Computed values

Task: estimate the ωB97X result for cubic AuRb2I in Fm-3m, no. 225 (lattice parameters set to Cs2AuI values).
Answer: calculated VBM–CBM gap 7.1 eV

Task: estimate the HSE03 result for cubic NbO in Pm-3m, no. 221 (at 5 GPa).
Answer: calculated VBM–CBM gap 0.0 eV
When NbO (Pm-3m) at ambient pressure is measured, the band gap is 0 eV (a metal, no gap).

Task: estimate the DFT (PBEsol) result for orthorhombic NiHf2Si2 in Immm, no. 71.
Answer: average volume per atom 15 Å3/atom

Q: What does DFT (PBEsol) give for monoclinic InAuTe4 in C2/m, no. 12?
A: The unit-cell parameter a is 12.90 Å, the unit-cell parameter b is 4.219 Å, the unit-cell parameter c is 7.282 Å, the mass density is 8.269 g/cc, the average nearest-neighbor distance ⟨dNN⟩ is 2.819 Å and the interaxial angle β in the conventional cell is 123.6 deg.

Task: estimate the TPSS result for tetragonal AlKTe2 in I4/mcm, no. 140.
Answer: average volume per atom 33 Å3/atom

Q: What does DFT (PBEsol) give for trigonal Cd5BeSe2Te4 in P3m1, no. 156?
A: The frequency of the lowest Γ-point optical mode (negative values denote imaginary frequencies) is 19.73 cm⁻¹, the direction-averaged lattice contribution to the thermal conductivity at room temperature is 3.113 W m-1 K-1, the phonon thermal conductivity perpendicular to the c-axis at room temperature is 3.440 W m-1 K-1 and the average κL at room temperature (isotopically pure) is 3.160 W m-1 K-1.

Q: What does r2SCAN-L give for orthorhombic VH in Cccm, no. 66?
A: The average volume per atom is 8 Å3/atom.

Task: estimate the N12 result for chalcopyrite GaAgSe2 in I-42d, no. 122.
Answer: average volume per atom 25 Å3/atom
As measured, it has a volume of 24.42 Å³/atom (diffraction).

Q: What does r2SCAN meta-GGA give for hexagonal Cu2SrMg in P6_3/mmc, no. 194 (lattice parameters set to MgLaCu2 values)?
A: The density of states N(E) averaged over approximately EF ± 0.2 eV is 0.444 states/eV per atom.

Task: estimate the HSE06 hybrid DFT result for tetragonal B4PAsSb2 in I-42m, no. 121 ((001) in-plane biaxial strain of +1.5%).
Answer: calculated VBM–CBM gap 1.2 eV

Q: What does r2SCAN meta-GGA give for rhombohedral Mg3RbCs2H9 in R-3m, no. 166?
A: The average volume per atom is 16 Å3/atom.

Task: estimate the HSE06 hybrid DFT result for monoclinic Pt2Au in C2/m, no. 12 (lattice parameters set to AuCu2 values).
Answer: density of states N(E) averaged over approximately EF ± 0.4 eV 0.856 states/eV per atom

Task: estimate the optB86b-vdW result for Hg2Sn2BiAs3 in C2.
Answer: density of states N(E) averaged over approximately EF ± 0.4 eV 0.140 states/eV per atom

Q: What does HSE06 hybrid DFT give for tetragonal AlGaScN3 in I4mm, no. 107?
A: The calculated VBM–CBM gap is 2.0 eV.

Q: What does DFT (PBEsol) give for AgTlTe in Pnma (remark: without LO-TO splitting)?
A: The top zone-centre optical mode is 142 cm⁻¹.

Task: estimate the LDA (VWN) result for TaPt3 in Pm-3m (on the lattice of TaRu3).
Answer: calculated VBM–CBM gap 0.0 eV